DFT results

r2SCAN predicts that ZnBeS2 (R3m, rhombohedral) has a cell volume per atom of 17.0 A^3/atom. PBEsol predicts that LaScGe (I4/mmm, tetragonal) has a cell volume per atom of 24.8 A^3/atom. r2SCAN gives Zr2Nb3N6 (P63/mcm) a cell volume per atom of 11.8 A^3/atom. r2SCAN gives Mg2S2Cl3 (C2, monoclinic) a cell volume per atom of 25.8 A^3/atom. r2SCAN gives Ra2Pa2O7 (Fd-3m) a cell volume per atom of 18.4 A^3/atom. r2SCAN gives Sc3InO6 (Pcca, orthorhombic) a cell volume per atom of 12.2 A^3/atom. As measured, HfO2 (P21/c) has a volume of 11.53 Å³/atom (diffraction). r2SCAN predicts that HfO2 (Pnma) has a cell volume per atom of 14.1 A^3/atom. When Sb2O3 (Fd-3m) is measured, the volume is 17.34 Å³/atom (diffraction). r2SCAN gives Sb2O3 (R-3c) a cell volume per atom of 22.4 A^3/atom. r2SCAN predicts that Cs3CoFeWN4 (P1, triclinic) has a cell volume per atom of 23.2 A^3/atom. r2SCAN gives MgBeC (P6_3/mmc, hexagonal) a cell volume per atom of 9.5 A^3/atom. r2SCAN predicts that HfMnBi (P4/nmm) has a cell volume per atom of 21.1 A^3/atom. r2SCAN+U predicts that Ni8O9 (P-31m, trigonal) has a cell volume per atom of 9.4 A^3/atom. r2SCAN predicts that CaTh4(AsO4)6 (P1) has a cell volume per atom of 15.1 A^3/atom. r2SCAN predicts that Sc3Zr2PbB8Bi (P3m1, trigonal) has a cell volume per atom of 13.5 A^3/atom. r2SCAN gives LuOsAl (Pnma, orthorhombic) a cell volume per atom of 18.2 A^3/atom. In experiments on GeS (Pnma), the volume is 20.48 Å³/atom (diffraction). r2SCAN+rVV10 predicts that orthorhombic germanium monosulfide has a cell volume per atom of 21.1 A^3/atom. r2SCAN gives Sc5MgCu4 (P4/m, tetragonal) a cell volume per atom of 18.5 A^3/atom. In experiments on Zn3(BO3)2 (Cc), the volume is 11.16 Å³/atom (diffraction). HSE06 predicts that Zn3(BO3)2 (Pnnm) has a cell volume per atom of 9.5 A^3/atom. r2SCAN gives La4Zn2TaVO12 (P-1) a cell volume per atom of 12.7 A^3/atom. r2SCAN gives Ti26Ta3Nb3N32 (R3m, rhombohedral) a cell volume per atom of 9.7 A^3/atom. r2SCAN gives MnPd4Cd3 (P21/m) a cell volume per atom of 16.4 A^3/atom. r2SCAN gives NiAl6TiO12 (R3c) a cell volume per atom of 8.9 A^3/atom. r2SCAN predicts that LaAcO3 (P3m1, trigonal) has a cell volume per atom of 17.4 A^3/atom. r2SCAN+rVV10 predicts that Ba4N2Cl (R-3m, rhombohedral) has a cell volume per atom of 30.5 A^3/atom. r2SCAN+rVV10 predicts that Cs2GaNbSe5 (C2, monoclinic) has a cell volume per atom of 31.7 A^3/atom. r2SCAN+rVV10 predicts that Hf2In2N (P-3m1, trigonal) has a cell volume per atom of 18.0 A^3/atom. r2SCAN+rVV10 gives CrSn4O11 (P-1, triclinic) a cell volume per atom of 12.8 A^3/atom. r2SCAN gives Zr3Os2Cd2 (I4/mmm, tetragonal) a cell volume per atom of 19.3 A^3/atom. r2SCAN gives Pb12O17 (P-1, triclinic) a cell volume per atom of 16.3 A^3/atom. r2SCAN gives Sm3Os4Ge13 (Pm-3n, cubic) a cell volume per atom of 18.7 A^3/atom. r2SCAN+rVV10 predicts that MgGeTeO6 (P42nm) has a cell volume per atom of 10.2 A^3/atom. r2SCAN predicts that Zn2Al2S5 (I-4m2, tetragonal) has a cell volume per atom of 21.4 A^3/atom.